Computed values

We ran DFT (r2SCAN) on PtTl2F6 in P-3m1 and found that its density is 8.198 g/cm³, its mean distance to the nearest neighbour is 2.169 Å, its lattice constant a is 5.956 Å, its lattice constant c is 4.732 Å and its mean distance from the Pt site to its 6 nearest neighbours is 1.960 Å. We ran DFT (r2SCAN) on SrMgCu2As2 in P-3m1 and found that its density is 5.636 g/cm³, its mean distance to the nearest neighbour is 2.614 Å, its lattice constant a is 4.170 Å, its lattice constant c is 7.607 Å and its mean distance from the Mg site to its 12 nearest neighbours is 2.870 Å. We ran DFT-PBEsol on ZnScPdNi in F-43m and found that its density is 7.933 g/cm³, its mean distance to the nearest neighbour is 2.655 Å, its lattice constant a is 6.133 Å and its mean distance from the Zn site to its 8 nearest neighbours is 2.655 Å. Experiment gives BaCuBi (P63/mmc) a = 4.726, c = 9.438 Å (diffraction). We ran DFT-PBEsol on BaCuBi in P63/mmc and found that its density is 7.650 g/cm³, its mean distance to the nearest neighbour is 2.990 Å, its lattice constant a is 4.668 Å, its lattice constant c is 9.427 Å and its mean distance from the Cu site to its 3 nearest neighbours is 2.695 Å. We ran DFT (r2SCAN) on In3AlN2Sb2 in Cm and found that its density is 5.961 g/cm³, its mean distance to the nearest neighbour is 2.252 Å, its lattice constant a is 15.53 Å, its lattice constant b is 3.329 Å, its lattice constant c is 7.618 Å and its β of the conventional cell is 114.6 °. When PtAl (P213) is measured, the density is 12.8 g/cm³ (X-ray). We ran DFT (r2SCAN) on PtAl in P63/mmc and found that its density is 11.10 g/cm³, its mean distance to the nearest neighbour is 2.558 Å, its lattice constant a is 3.746 Å, its lattice constant c is 5.465 Å and its mean distance from the Al site to its 6 nearest neighbours is 2.558 Å. We ran DFT-PBEsol on UAg2Si2 in I4/mmm and found that its density is 9.607 g/cm³, its mean distance to the nearest neighbour is 2.551 Å, its lattice constant a is 4.014 Å, its lattice constant c is 10.94 Å and its mean distance from the Ag site to its 4 nearest neighbours is 2.562 Å. As measured, PuGa2 (P6/mmm) has a density of 9.77 g/cm³ (AlB2 type, X-ray) and a = 4.246, c = 4.119 Å (AlB2 type). When PuGa2 in P6/mmm is calculated with DFT-PBEsol, the density is 10.97 g/cm³, the mean distance to the nearest neighbour is 2.763 Å, the lattice constant a is 4.509 Å, the lattice constant c is 3.297 Å and the mean distance from the Ga site to its 3 nearest neighbours is 2.603 Å. Experimentally, unstrained Ti3InN (cubic, Pm-3m) has a density of 6.15 g/cm³ (X-ray density). We ran DFT (r2SCAN) on Ti3InN in Pm-3m (-1% biaxial strain in the (001) plane) and found that its density is 6.138 g/cm³, its mean distance to the nearest neighbour is 2.259 Å, its shortest distance from Ti to its first shell of neighbours is 2.073 Å, its longest distance from Ti to its first shell of neighbours is 2.144 Å and its strain normal to the (001) plane is 2.382 %. We ran DFT (r2SCAN) on WAs in P63/mmc and found that its density is 13.56 g/cm³, its mean distance to the nearest neighbour is 2.588 Å, its lattice constant a is 3.097 Å, its lattice constant c is 15.26 Å and its mean distance from the As site to its 6 nearest neighbours is 2.615 Å. When HfWO5 in C2/m (ordered Cm structure with 86% unlike-atom pairs) is calculated with DFT (r2SCAN), the density is 7.451 g/cm³, the mean distance to the nearest neighbour is 1.890 Å, the lattice constant a is 7.721 Å, the lattice constant b is 7.770 Å, the lattice constant c is 6.857 Å and the β of the conventional cell is 106.6 °. When Mn4GaSi3 in R3 is calculated with DFT (r2SCAN), the density is 6.249 g/cm³, the mean distance to the nearest neighbour is 2.372 Å, the lattice constant a is 6.501 Å, the lattice constant c is 8.141 Å and the mean distance from the Si site to its 13 nearest neighbours is 2.657 Å. We ran DFT (r2SCAN) on PbCu2GeO4 in I222 and found that its density is 7.487 g/cm³, its mean distance to the nearest neighbour is 1.937 Å, its lattice constant a is 5.435 Å, its lattice constant b is 5.469 Å, its lattice constant c is 7.029 Å and its mean distance from the Cu site to its 4 nearest neighbours is 2.145 Å. We ran DFT (r2SCAN) on Rb2I3BrF2 in I4mm and found that its density is 4.029 g/cm³, its mean distance to the nearest neighbour is 2.586 Å, its lattice constant a is 5.912 Å, its lattice constant c is 15.79 Å and its mean distance from the Rb site to its 4 nearest neighbours is 2.976 Å. When Y4SiO8 in C2/m is calculated with DFT (r2SCAN), the density is 4.783 g/cm³, the mean distance to the nearest neighbour is 2.026 Å, the lattice constant a is 13.71 Å, the lattice constant b is 3.329 Å, the lattice constant c is 9.832 Å and the β of the conventional cell is 127.7 °. When RbNaPb2Bi2 in P3m1 is calculated with hybrid DFT (HSE06), the density is 6.756 g/cm³, the mean distance to the nearest neighbour is 3.214 Å, the lattice constant a is 4.673 Å, the lattice constant c is 12.23 Å and the mean distance from the Bi site to its first shell of neighbours is 3.151 Å. When Sr2AgBi in P4/mmm (relaxed from P4/mmm polymorph 2) is calculated with DFT (r2SCAN), the density is 6.296 g/cm³, the mean distance to the nearest neighbour is 3.483 Å, the lattice constant a is 5.561 Å, the lattice constant c is 4.196 Å and the shortest distance from Bi to another atom is 3.483 Å. When Mn3In2Si in Cmmm is calculated with DFT (r2SCAN), the density is 7.311 g/cm³, the mean distance to the nearest neighbour is 2.572 Å, the lattice constant a is 4.418 Å, the lattice constant b is 13.44 Å and the lattice constant c is 3.232 Å. We ran DFT (r2SCAN) on Pt2NiAl3 in I-42d and found that its density is 8.911 g/cm³, its mean distance to the nearest neighbour is 2.518 Å, its lattice constant a is 5.858 Å and its lattice constant c is 11.51 Å. We ran rVV10 on C14H10Br4FeS9 in P-1 (at 4 GPa) and found that its density is 2.757 g/cm³, its mean distance to the nearest neighbour is 1.474 Å, its shortest distance from Fe to its first shell of neighbours is 2.321 Å, its longest distance from Fe to its first shell of neighbours is 2.345 Å and its change in volume is -14.94 %. When Ba2MgN6Ge6O6 in R-3 is calculated with hybrid DFT (HSE06), the density is 4.719 g/cm³, the mean distance to the nearest neighbour is 1.857 Å, the lattice constant a is 8.211 Å, the lattice constant c is 16.54 Å and the mean distance from the Ge site to its 3 nearest neighbours is 1.797 Å. When CaRhF6 in R-3 is calculated with DFT-PBEsol, the density is 3.453 g/cm³, the mean distance to the nearest neighbour is 1.956 Å, the lattice constant c is 14.43 Å and the mean distance from the Ca site to its 6 nearest neighbours is 2.246 Å. We ran HSE06+D3 on C4H6O2Te2 in P-1 and found that its density is 2.994 g/cm³, its mean distance to the nearest neighbour is 1.254 Å, its lattice constant a is 6.037 Å, its lattice constant b is 6.102 Å, its lattice constant c is 10.82 Å and its mean distance from the Te site to its first shell of neighbours is 2.166 Å. We ran DFT (r2SCAN) on Au3Ag6Sn2Bi in P3m1 and found that its density is 11.74 g/cm³, its mean distance to the nearest neighbour is 2.845 Å, its lattice constant a is 4.800 Å, its lattice constant c is 11.94 Å and its mean distance from the Au site to its first shell of neighbours is 3.096 Å. When Ca3Sc3Si2TaO14 in P321 is calculated with hybrid DFT (HSE06), the density is 3.947 g/cm³, the mean distance to the nearest neighbour is 1.880 Å, the lattice constant a is 8.189 Å, the lattice constant c is 5.189 Å and the mean distance from the Sc site to its 4 nearest neighbours is 2.016 Å. Measurements on FePt2Ni (P4/mmm) find a density of 15.39 g/cm³ (ferronickelplatinum, calculated from X-ray cell) and a = 3.871, c = 3.635 Å (ferronickelplatinum). We ran DFT-PBEsol on FePt2Ni in P4/mmm and found that its density is 15.99 g/cm³, its mean distance to the nearest neighbour is 2.630 Å, its lattice constant a is 2.679 Å, its lattice constant c is 7.304 Å and its mean distance from the Ni site to its 12 nearest neighbours is 2.645 Å. We ran rev-vdW-DF2 on V4ZrS10 in P-3m1 and found that its density is 3.833 g/cm³, its mean distance to the nearest neighbour is 2.399 Å, its lattice constant a is 3.294 Å, its lattice constant c is 28.39 Å and its mean distance from the V site to its 6 nearest neighbours is 2.372 Å. When W4V3 in R-3m is calculated with DFT (r2SCAN), the density is 14.28 g/cm³, the mean distance to the nearest neighbour is 2.666 Å, the lattice constant a is 4.363 Å, the lattice constant c is 18.80 Å and the mean distance from the V site to its 8 nearest neighbours is 2.676 Å. When La2Fe2SiGe3 in P-1 is calculated with DFT (r2SCAN), the density is 6.952 g/cm³, the mean distance to the nearest neighbour is 2.503 Å, the lattice constant a is 6.158 Å, the lattice constant b is 6.159 Å and the lattice constant c is 8.354 Å. When BeHgGe2N4 in C222 is calculated with DFT (r2SCAN), the density is 5.282 g/cm³, the lattice constant a is 5.002 Å, the lattice constant b is 10.50 Å and the lattice constant c is 4.919 Å. We ran DFT (r2SCAN) on TaCu2 in Fmmm and found that its density is 12.41 g/cm³, its mean distance to the nearest neighbour is 2.569 Å, its lattice constant a is 3.927 Å, its lattice constant b is 3.932 Å, its lattice constant c is 10.67 Å and its mean distance from the Ta site to its 12 nearest neighbours is 2.752 Å. We ran DFT (r2SCAN) on Sc2TiLaO6 in R3 and found that its density is 4.927 g/cm³, its mean distance to the nearest neighbour is 2.098 Å, its lattice constant a is 5.494 Å, its lattice constant c is 14.42 Å and its mean distance from the La site to its 3 nearest neighbours is 2.314 Å.